Within r²SCAN, GaInN2 (R-3m) is found to have a volume of 11.0 Å³/atom.
ordered In0.5Al0.5N (P3m1, trigonal) was studied in PET-MAD-S 1.6 (machine-learned potential), where its bulk modulus equals 171 GPa.
Na3GdBr6 (R3, rhombohedral) (uniaxial strain ∥ [0001]: -0.75%) was studied in GGA-PBE, where its lattice constant a equals 7.480 Å, its lattice constant c equals 20.05 Å, its density equals 3.619 g/cm³, its mean distance to the nearest neighbour equals 2.884 Å, its shortest distance from Br to its first shell of neighbours equals 2.840 Å and its longest distance from Br to its first shell of neighbours equals 3.107 Å.
In the lab, unstrained LaFeO3 (Pnma) shows a volume of 12.14 Å³/atom (275 K, diffraction). Within GGA-PBE, rhombohedral lanthanum ferrite (R-3c, rhombohedral) (ε_biax = -3% in the (0001) plane) is found to have a volume of 11.9 Å³/atom.
Within GGA-PBE, InBGe (P6_3/mmc, hexagonal) (remark: doubtful: the k-mesh, or the interpolation on it, may be too coarse) is found to have a density of states within about 0.2 eV of the Fermi level of 0.298 states/eV per atom.
Measurements on GaAs (F-43m) find a bulk modulus of 75.3 GPa (298 K, adiabatic). zinc-blende GaAs (F-43m) was studied in PET-OMat-S+D3(BJ) (machine-learned potential), where its bulk modulus equals 66 GPa.
Hf2CN (R-3m) (-3% biaxial strain in the (0001) plane) was studied in GGA-PBEsol, where its volume equals 11.3 Å³/atom.
TiAl2 (Cmmm, orthorhombic) (ε_biax = -1.2% in the (001) plane) was studied in GGA-PBE, where its density of states within about 0.2 eV of the Fermi level equals 0.430 states/eV per atom, its energy relative to the unstrained cell equals 3.134 meV/atom and its mean in-plane stress, positive in tension equals -2.691 GPa.